Calculated properties

Task: estimate the r²SCAN result for Rb2PH2 [#8].
Answer: V/N 27 Å^3/atom

Q: What does r²SCAN give for GaRbH2 [#141]?
A: The V/N is 19 Å^3/atom.
Experimentally, GaRbH2 (Pnma) has a volume of 19.94 Å³/atom (298 K, diffraction).

Q: What does GGA-PBE give for BeF2 [I-43m]?
A: The V/N is 17 Å^3/atom.
Measurements on BeF2 (I-43m) find a volume of 17.24 Å³/atom (diffraction).

Q: What does r²SCAN give for BaAu4Al4 [I4/m] (no spin)?
A: The V/N is 21 Å^3/atom.

Task: estimate the GGA-PBE result for ZrVW [P-4m2].
Answer: V/N 18 Å^3/atom

Task: estimate the r²SCAN result for Be5SiAs2 [#119].
Answer: V/N 14 Å^3/atom

Q: What does r²SCAN give for Ba4NBr4F [#23]?
A: The V/N is 33 Å^3/atom.

Q: What does GGA-PBE give for KAgSe [P4/nmm]?
A: The V/N is 27 Å^3/atom.
When it is measured, the volume is 25.84 Å³/atom (diffraction).

Q: What does r2SCAN+rVV10 give for BiPbTe2Br [#62]?
A: The V/N is 35 Å^3/atom.

Task: estimate the r²SCAN result for Nb4YN3 [#166].
Answer: V/N 14 Å^3/atom

Task: estimate the r²SCAN result for ZnLi2GeS4 [#7].
Answer: V/N 20 Å^3/atom
In experiments on it, the volume is 19.84 Å³/atom (296 K, diffraction).

Q: What does r²SCAN give for tetragonal iron(II) sulfide (non-spin-polarized)?
A: The V/N is 17 Å^3/atom.
In experiments on FeS (P4/nmm), the volume is 16.98 Å³/atom (diffraction).

Task: estimate the r²SCAN result for Ir3Fe [#25].
Answer: V/N 14 Å^3/atom

Task: estimate the r2SCAN+rVV10 result for NbBi2O5Cl [#99].
Answer: V/N 17 Å^3/atom

Task: estimate the r2SCAN+D3 result for zircon-type lutetium phosphate [#141].
Answer: V/N 11 Å^3/atom
Measurements on it find a volume of 11.44 Å³/atom (298 K, diffraction).

Q: What does r2SCAN+rVV10 give for Ba3Sb2 (tribarium diantimonide) [#164]?
A: The V/N is 44 Å^3/atom.

Q: What does r²SCAN give for MnFeC2O6 [#13]?
A: The V/N is 10 Å^3/atom.

Q: What does r²SCAN give for WHfF3 [#47]?
A: The V/N is 19 Å^3/atom.

Q: What does r2SCAN+rVV10 give for YbSBr [Pmmn]?
A: The V/N is 28 Å^3/atom.

Q: What does r²SCAN give for BaNiC2 [P4/mmm]?
A: The V/N is 21 Å^3/atom.

Task: estimate the GGA-PBE result for KNi2In9 [P6/mmm].
Answer: V/N 25 Å^3/atom
In the lab, KNi2In9 (P6/mmm) shows a volume of 23.64 Å³/atom (293 K, diffraction).

Q: What does r²SCAN give for ScCaO3 [#62]?
A: The V/N is 13 Å^3/atom.

Q: What does GGA-PBE give for NiCs2Br6 [#225]?
A: The V/N is 36 Å^3/atom.

Task: estimate the r2SCAN+rVV10 result for TbTlS2 [#166].
Answer: V/N 26 Å^3/atom